Simulation summary

1. NiCu4Al5 (P4/mmm), (101) surface, 11.6 Å film: DFT-HSE06 calculated band gap 0.0 eV
2. ScSe2 (C2/m): DFT-HSE06 calculated band gap 0.9 eV
3. In2Al3As4Sb (Imm2): B1WC calculated band gap 1.4 eV
4. tetragonal Ni5AlSe2 (I4/mmm, No. 139): DFT-HSE06 calculated band gap 0.0 eV
5. monoclinic Nb3Rh7(100) slab (C2/m, No. 12), film thickness 13.7 Å: DFT-r2SCAN calculated band gap 0.0 eV
6. Pt2Sn5, (10-11) film, about 8 Å thick, with gallium in place of the outermost tin: DFT-HSE06 calculated band gap 0.0 eV
7. tetragonal Sc4FeZn3(110) slab (P4/mmm, No. 123), film thickness 9.1 Å: DFT-HSE06 calculated band gap 0.0 eV
8. triclinic RaI3Br (P1, No. 1): SCAN+rVV10 calculated band gap 1.9 eV
9. orthorhombic Ti2NbPt3(001) slab (Imma, No. 74), film thickness 17.7 Å: DFT-r2SCAN calculated band gap 0.0 eV
10. monoclinic TaPt5(110) slab (C2/m, No. 12), film thickness 14.1 Å: DFT-HSE06 calculated band gap 0.0 eV
11. cubic SnPo(110) slab (F-43m, No. 216), film thickness 5.1 Å: HSE12 calculated band gap 1.6 eV
12. rhombohedral ZrSHBr (R3m, No. 160): GW (G0W0 from r²SCAN) calculated band gap 3.3 eV
13. TiFe2Al5 (I4/mmm), (100) surface, 3.9 Å film: HSE12s calculated band gap 0.0 eV
14. tetragonal MnNi2Al3(110) slab (P4/mmm, No. 123), film thickness 4.0 Å: DFT-r2SCAN calculated band gap 0.0 eV
15. PbS (P21/m), (010) surface, 8.0 Å film: EV93 calculated band gap 1.5 eV [experimental value: bulk PbS (Fm-3m): band gap 0.4 eV (bulk)]
16. AuBe5-type UPt5: HISS calculated band gap 0.0 eV [experimental value: band gap 0 eV (AuBe5 type, C15b, a metal, no gap)]
17. monoclinic PdAg4Sn (C2/m, No. 12): r²SCAN+SOC calculated band gap 0.0 eV
18. perovskite SrIrO3 (Pnma), (001) surface, 11.0 Å film: DFT-HSE06 calculated band gap 0.5 eV [experimental value: bulk SrIrO3 (Pnma): band gap 0 eV (a metal, no gap)]
19. KBaBi, (11-20) film, about 12 Å thick, with gold in place of the outermost potassium: N12-SX calculated band gap 0.0 eV
20. monoclinic LaSc2Rh9 (C2/m, No. 12): vdW-DF3-opt2 calculated band gap 0.0 eV
21. MgPd6Ag5 (Cmmm), (010) surface, 6.0 Å film: DFT-HSE06 calculated band gap 0.0 eV
22. Mg5Zn4 (I4/mmm), (100) surface, 13.1 Å film: DFT (LDA) calculated band gap 0.0 eV
23. orthorhombic BaPd5Ga2(100) slab (Immm, No. 71), film thickness 9.9 Å: DFT-HSE06 calculated band gap 0.0 eV
24. Al8Si (I4/mmm), (101) surface, 14.4 Å film: DFT-PBEsol calculated band gap 0.0 eV